{"compound": "rutile TiO2", "space_group": "P42/mnm, No. 136", "method": "DFT (PBEsol)", "mean atomic volume [Å³ per atom]": 10, "experimental value": "volume 10.38 Å³/atom (diffraction)"}
{"compound": "RbYbSe2", "space_group": "P63/mmc", "system": "on the lattice of KYbSe2", "method": "PET-OMat-S (machine-learned potential)", "bulk modulus K [GPa]": 46}
{"compound": "Nb2TiMo intermetallic", "space_group": "P4/mmm, No. 123", "method": "DFT (LDA)", "mean atomic volume [Å³ per atom]": 16}
{"compound": "TaRh6Al5 intermetallic", "space_group": "Cmmm, No. 65", "method": "SCAN+rVV10", "density of electronic states g(E) within roughly 0.4 eV on either side of the Fermi level [states/eV per atom]": 0.543}
{"compound": "VSn2", "space_group": "P6422", "method": "DFT (r2SCAN)", "remark": "doubtful", "ΔHf [eV atom⁻¹]": 0.2}
{"compound": "K2AlInSb2", "space_group": "Cm", "method": "hybrid DFT (HSE06)", "calculated smallest direct gap [eV]": 1.089, "modulus of rigidity (Hill average) [GPa]": 10.14, "isotropic Young's modulus in the Voigt–Reuss–Hill (VRH) scheme [GPa]": 26.56, "Voigt-Reuss-Hill Poisson ratio ν_VRH": 0.309, "vL (polycrystal) [km s⁻¹]": 3.156, "speed of sound (shear waves, polycrystal) [km s⁻¹]": 1.658}
{"compound": "rubidium telluride RbTe", "space_group": "P-62m, No. 189", "system": "under an applied pressure of 2 GPa", "method": "LC-ωPBE", "calculated band gap [eV]": 5.9}
{"compound": "MnAu6Ag2 intermetallic", "space_group": "C2/m, No. 12", "method": "DFT (r2SCAN)", "magnetic moment per atom [μB/atom]": 0.5}
{"compound": "Na2MnSiSe4", "space_group": "P-4, No. 81", "system": "-0.5% equibiaxial strain in (100)", "method": "hybrid DFT (HSE06)", "magnetic moment per atom [μB/atom]": 0.0}
{"compound": "Fe2VCSn", "space_group": "P4/mmm, No. 123", "method": "LAK", "remark": "not the ground state", "density of electronic states g(E) within roughly 0.2 eV on either side of the Fermi level [states/eV per atom]": 0.629, "spin polarisation in the vicinity of the Fermi level [%]": -70.56, "largest local magnetic moment (spin contribution) [μB]": 2.613}
{"compound": "NbRhCu2Ni2", "space_group": "Imm2", "method": "DFT (PBEsol)", "ΔHf [eV atom⁻¹]": -0.2}
{"compound": "iridium silicide Ir3Si", "space_group": "I4/mcm, No. 140", "system": "+3% equibiaxial strain in (001)", "method": "MS1", "mean atomic volume [Å³ per atom]": 14}